Ba2Nb2O7 (space group Imma) | HSE06 | theoretical least direct gap 4.01 eV
HfLa2O5 (space group Pnma) | HSE06 | theoretical least direct gap 5.29 eV | theoretical band gap with spin-orbit coupling 5.28 eV
AgInSiSe4 (space group I-4) | HSE06 | theoretical least direct gap 2.46 eV
InBiO3 (space group Pnma) | HSE06 | theoretical least direct gap 3.87 eV | theoretical band gap with spin-orbit coupling 3.42 eV
Al2SbAs (space group I-42d) | HSE06 | theoretical least direct gap 1.83 eV | theoretical band gap with spin-orbit coupling 1.68 eV
Mo2W3Mg4N10H2 (space group P63/mmc) | HSE06 | theoretical least direct gap 2.36 eV | theoretical band gap with spin-orbit coupling 1.09 eV
VLiO2 (space group Cm) | HSE06 | theoretical least direct gap 2.67 eV
Pb2MoO8S (space group I-4) | r2SCAN+rVV10 | theoretical least direct gap 3.18 eV
Ag4TeO4(SO4) (space group Cc) | r2SCAN | theoretical least direct gap 0.66 eV
layered perovskite TiSr2O4 | HSE06 | theoretical least direct gap 3.71 eV | theoretical band gap with spin-orbit coupling 3.52 eV; vs experiment: band gap = 3.46 eV (K2MgF4-type layered perovskite, powder, diffuse reflectance spectroscopy)
Si5O2N2 (space group P21) | HSE06 | theoretical least direct gap 2.70 eV
Lu2Si2O7 (space group P43212) | HSE06 | theoretical least direct gap 7.14 eV | theoretical band gap with spin-orbit coupling 7.02 eV; vs experiment: Lu2Si2O7 (C2/m): optical gap = 7.15 eV (10 K, exciton peak in synchrotron VUV luminescence excitation)
alpha-N2O4 | HSE06 | theoretical least direct gap 4.41 eV
Li2Te2O5 (space group P21) | HSE06 | theoretical least direct gap 3.40 eV
Ca2SnSbS6O24 (space group R3), NM calculation | r2SCANh | theoretical least direct gap 2.70 eV | density 2.95 g/cm³
SnNaOF3 (space group Pnma) | HSE06 | theoretical least direct gap 4.95 eV | density 4.19 g/cm³
SnCaRb2O4 (space group Pbcm) | HSE06 | theoretical least direct gap 4.34 eV
inverse spinel Cd2SnO4 (space group Imma) | HSE06 | theoretical least direct gap 1.89 eV | theoretical band gap with spin-orbit coupling 1.86 eV
PdNiP4 (space group P-1) | HSE06 | theoretical least direct gap 1.27 eV | theoretical band gap with spin-orbit coupling 0.85 eV
Sb5O6Cl3 (space group R-3c) | HSE06 | theoretical least direct gap 3.62 eV | theoretical band gap with spin-orbit coupling 3.50 eV | density 4.70 g/cm³ | energy above competing phases 161 meV/atom
MgCdIn4Se4S4 (space group F-43m) | r2SCAN+rVV10 | theoretical least direct gap 1.52 eV
NbKN2 (space group Pna21) | HSE06 | theoretical least direct gap 3.04 eV
In2C3N6 (space group R-3c) | HSE06 | theoretical least direct gap 3.37 eV
BeAl2SiP4 (space group I-4) | HSE06 | theoretical least direct gap 1.97 eV | density 2.42 g/cm³ | energy above competing phases 18 meV/atom
Bi3Ge5BTeO18 (space group P1) | r2SCANh | theoretical least direct gap 4.28 eV | density 5.98 g/cm³ | energy above competing phases 62 meV/atom
AlSrLiN2 (space group P21/c) | r2SCAN | theoretical least direct gap 2.87 eV
ErCs3As2 (space group Ia-3) | HSE06 (remark: 4f levels left out) | theoretical least direct gap 1.95 eV | theoretical band gap with spin-orbit coupling 1.83 eV
Li4In6Se11 (space group C2) | HSE06 | theoretical least direct gap 2.06 eV
SrV2O6 (space group Pbcn) | HSE06 | theoretical least direct gap 3.53 eV | theoretical band gap with spin-orbit coupling 3.42 eV
RbYThTiO6 (space group P4/nmm) | HSE06 | theoretical least direct gap 3.52 eV
AlScO3 perovskite | HSE06 | theoretical least direct gap 6.77 eV | density 4.30 g/cm³ | energy above competing phases 26 meV/atom; vs experiment: density = 4.28 g/cm³ (perovskite)
(NH4)6Rb3TlMg9RuF30 (space group P1) | HSE06 | theoretical least direct gap 4.20 eV | theoretical band gap with spin-orbit coupling 4.08 eV | density 3.54 g/cm³ | energy above competing phases 38 meV/atom